{"formula": "ordered Ba0.2Sr0.8O", "sg": "#12", "xc": "HSE", "formation enthalpy [eV atom⁻¹]": -2.70}
{"formula": "Bi2Ba4O (0 0 1) surface", "sg": "#139", "xc": "r2SCAN+rVV10", "remark": "the crystal distorts in a learned potential", "IE (semilocal DFT) [eV]": 3.57, "semilocal electron affinity χ = E_vac − EC [eV]": 2.72}
{"formula": "TcNb3 (1 1 4) surface", "sg": "#123", "xc": "r²SCAN", "work function Φ [eV]": 3.72}
{"formula": "Ir2SbO6", "sg": "#12", "xc": "r2SCAN+rVV10", "bulk modulus [GPa]": 229}
{"formula": "Ga3Mn2 (1 7 0) surface", "sg": "#65", "xc": "r²SCAN", "specific surface energy [J/m2]": 1.07}
{"formula": "ordered Hg0.2Cd0.8S (3 1 2) surface", "sg": "#82", "xc": "r2SCAN+rVV10", "IE (semilocal DFT) [eV]": 6.09, "semilocal electron affinity χ = E_vac − EC [eV]": 4.91}
{"formula": "W2Ta5", "sg": "#166", "xc": "r²SCAN", "G [GPa]": 80, "modulus of elasticity in tension [GPa]": 214}
{"formula": "Ba2InNbO6", "sg": "Fm-3m", "xc": "r2SCAN+rVV10", "theoretical electronic band gap [eV]": 4.06}
{"formula": "Sc6GeS3", "sg": "#12", "xc": "r²SCAN", "bulk modulus [GPa]": 77}
{"formula": "NaCaPd2Si", "sg": "C2", "xc": "r²SCAN", "formation enthalpy [eV atom⁻¹]": -0.62}
{"formula": "CaCdW2O8", "sg": "I-4", "xc": "r2SCAN+rVV10", "bulk modulus [GPa]": 100}
{"formula": "Tl2SrO4", "sg": "Pnma", "xc": "r²SCAN", "volume [Å³ per atom]": 14.5, "experiment": "volume = 14.30 Å³/atom (diffraction)"}